Computed values

* rhombohedral BiInSe₂Te in R3m: PET-MAD-S 1.6+D3(BJ) (machine-learned potential) mean atomic volume 29 Å³/atom
* orthorhombic RhPd₂Ni in Pmm2: PBEsol mean atomic volume 13 Å³/atom
* orthorhombic MgScYO₄ in Aem2: r2SCAN mean atomic volume 12 Å³/atom
* trigonal ScTaP₂ in P-3m1, +2% biaxial strain in the (0001) plane: PBEsol mean atomic volume 17 Å³/atom
* orthorhombic YSc₂In₂N₅ in Immm, -1% biaxial strain in the (100) plane: PBEsol mean atomic volume 12 Å³/atom
* hexagonal Ta₂VN₃ in P-6, +0.8% uniaxial strain along [1-100]: PET-OMAD-S (machine-learned potential) mean atomic volume 11 Å³/atom
* rhombohedral Ga₆O in R-3m: PBEsol mean atomic volume 20 Å³/atom
* 4H-SiC, -2% uniaxial strain along [11-20]: Tersoff (force field) mean atomic volume 10 Å³/atom; vs measured: unstrained SiC (24-layer polytype, R3m): volume 10.37 Å³/atom (diffraction)
* orthorhombic HfSn₃O₈ in Cmmm: PBEsol mean atomic volume 11 Å³/atom
* orthorhombic CoGe₂ in Cmce, at 4 GPa: PET-OMAD-S (machine-learned potential) mean atomic volume 14 Å³/atom
* tetragonal YLaN₂ in P4/mmm: PBE mean atomic volume 17 Å³/atom
* rhombohedral MgZn₅O₆ in R3, -1.5% biaxial strain in the (10-10) plane: MACE-MPA-0+D3(BJ) (machine-learned potential) mean atomic volume 12 Å³/atom
* monoclinic ordered In₀.₇₅Ga₀.₁₂₅Al₀.₁₂₅N in Pm, at 3 GPa: PET-MAD-S 1.6 (machine-learned potential) mean atomic volume 14 Å³/atom
* CsKO in F-43m: LDA mean atomic volume 24 Å³/atom
* cubic AgAl₃ in Pm-3m: EAM (force field) mean atomic volume 17 Å³/atom
* L10 TiGa, at 3 GPa: PBE mean atomic volume 15 Å³/atom
* monoclinic HfTaVC₃ in C2/c: optB88-vdW mean atomic volume 11 Å³/atom
* TiZr2TaSe8 in C2/m, +0.75% biaxial strain in the (100) plane: PBE+D3(BJ) mean atomic volume 23 Å³/atom
* rhombohedral Sc₂InHf₂N₅ in R-3m, at 3 GPa: CHGNet 0.3.0 (machine-learned potential) mean atomic volume 13 Å³/atom
* P-Cu₂WS₄, +3% biaxial strain in the (001) plane: rev-vdW-DF2 mean atomic volume 23 Å³/atom
* orthorhombic ordered In₀.₆₂₅Sc₀.₃₇₅N in Cmm2: PET-MAD-S 1.6 (machine-learned potential) mean atomic volume 15 Å³/atom
* monoclinic NbPdCo₂Si₄ in Pm, at 8 GPa: PBE mean atomic volume 13 Å³/atom
* cubic ordered Si₀.₅Sn₀.₅ in Fm-3m, -1.5% biaxial strain in the (001) plane: MACE-MPA-0 (machine-learned potential) mean atomic volume 22 Å³/atom
* monoclinic ordered Ge₀.₁Si₀.₉ in Cm, -2% uniaxial strain along [010]: Tersoff (force field) mean atomic volume 20 Å³/atom